AlF3H3K2Li (space group No. 160) | HSE06 hybrid DFT | theoretical electronic band gap: 6.0 eV
GeMnP2 (space group No. 122) | HSE06 hybrid DFT | theoretical electronic band gap: 1.8 eV
Ra2LaTaO6 (space group C2/m) | DD-r²SCANH with spin-orbit coupling | theoretical electronic band gap: 5.9 eV
CsBiO2 (space group Pma2) | r²SCAN+rVV10 | theoretical electronic band gap: 2.2 eV
hexagonal Na3Sb (space group No. 194) | HSE06 hybrid DFT | theoretical electronic band gap: 1.0 eV; vs experiment: band gap 1.1 eV (hexagonal, Na3As type, n-type)
stannite CuGaS4Zn2 | HSE06 hybrid DFT | theoretical electronic band gap: 2.6 eV
Br9Cs3Sn2 (space group No. 62) | HSE06 hybrid DFT | theoretical electronic band gap: 0.8 eV
HgLaNaSe3 (space group No. 160) | DD-r²SCANH with spin-orbit coupling | theoretical electronic band gap: 1.6 eV
Ba7Ho2O24Ti7 (space group No. 146) | HSE06 hybrid DFT (remark: 4f levels left out) | theoretical electronic band gap: 4.2 eV
F6K2Se (space group No. 164) | HSE06 hybrid DFT | theoretical electronic band gap: 5.3 eV
Ca2Cd2P2Te (space group No. 166) | HSE06 hybrid DFT | theoretical electronic band gap: 1.8 eV
TlBaScBr6 (space group P21) | DD-r²SCANH with spin-orbit coupling | theoretical electronic band gap: 5.2 eV
PPtSr (space group No. 194) | r²SCAN+rVV10 | theoretical electronic band gap: 0.0 eV
Cu3InPd4 (space group No. 229) | r2SCAN meta-GGA | theoretical electronic band gap: 0.0 eV
NaP2S6Sb (space group No. 7) | HSE06 hybrid DFT | theoretical electronic band gap: 2.2 eV
Li2SrTa2O7 (space group I4/mmm) | HSE06 hybrid DFT | theoretical electronic band gap: 3.7 eV; vs experiment: band gap 3.9 eV (powder, diffuse reflectance)
CaClO3V (space group No. 62) | HSE06 hybrid DFT | theoretical electronic band gap: 4.2 eV
CNS2Sc (space group No. 11) | DFT-LDA | theoretical electronic band gap: 1.2 eV
Br4K2Pt (space group No. 123) | HSE06 hybrid DFT | theoretical electronic band gap: 2.8 eV
KNbO2 (space group P63/mmc) | HSE06 hybrid DFT | theoretical electronic band gap: 1.8 eV
Ag3GaI4 (space group No. 221) | HSE06 hybrid DFT | theoretical electronic band gap: 0.0 eV
B3CsH8 (space group No. 42) | r2SCAN meta-GGA | theoretical electronic band gap: 6.3 eV
As2Li3Sc (space group No. 164) | r2SCAN meta-GGA | theoretical electronic band gap: 0.0 eV
CsCuHfS3 (space group No. 63) | HSE06 hybrid DFT | theoretical electronic band gap: 1.7 eV; vs experiment: band gap 1.7 eV (powder, diffuse reflectance)
Na2O3Te (space group No. 14) | an optimally tuned hybrid with spin-orbit coupling | theoretical electronic band gap: 5.3 eV
AgFeSe2 (space group No. 115) | HSE06 hybrid DFT | theoretical electronic band gap: 1.3 eV; vs experiment: AgFeSe2 (phase not stated): band gap 0.23 eV
ordered InI0.5Br0.5 (space group No. 12) | r2SCAN meta-GGA | theoretical electronic band gap: 1.5 eV
Al3BaSn (space group No. 107) | DFT (PBEsol) | theoretical electronic band gap: 0.0 eV
zircon O4ScV, start: r²SCAN | GW (G0W0 from r²SCAN) | theoretical electronic band gap: 4.7 eV; vs experiment: optical gap 3.49 eV (77 K, lowest band of the luminescence excitation spectrum)
Br3CdLi (space group No. 161) | r²SCAN+rVV10 | theoretical electronic band gap: 3.0 eV
Rb2SnI2Br4 (space group I4/m) | r²SCAN+rVV10 | theoretical electronic band gap: 1.3 eV
Ga2GePbS6 (space group No. 1) | HSE06 hybrid DFT | theoretical electronic band gap: 3.4 eV; vs experiment: Ga2GePbS6 (Fdd2): band gap 2.37 eV